{"formula": "NbGaO₄", "sg": "F4̄3m", "xc": "DFT-PBEsol", "computed smallest direct gap [eV]": 5.122}
{"formula": "V₂LuYO₈", "sg": "I4̄", "case": "on the lattice of LuInV2O8", "xc": "DFT-HSE06", "computed smallest direct gap [eV]": 4.465}
{"formula": "AlAgTe₂", "sg": "Pmn2₁", "case": "+0.8% biaxial strain in the (100) plane", "xc": "DFT-r2SCAN", "computed smallest direct gap [eV]": 0.414, "observed": "unstrained AlAgTe2 (I-42d): band gap = 2.27 eV (300 K, room-temperature measurement quoted from Tell et al.)"}
{"formula": "Al₃InP₃As", "sg": "Pmm2", "case": "+0.75% biaxial strain in the (001) plane", "xc": "PBEsol+D3(BJ)", "computed smallest direct gap [eV]": 1.430}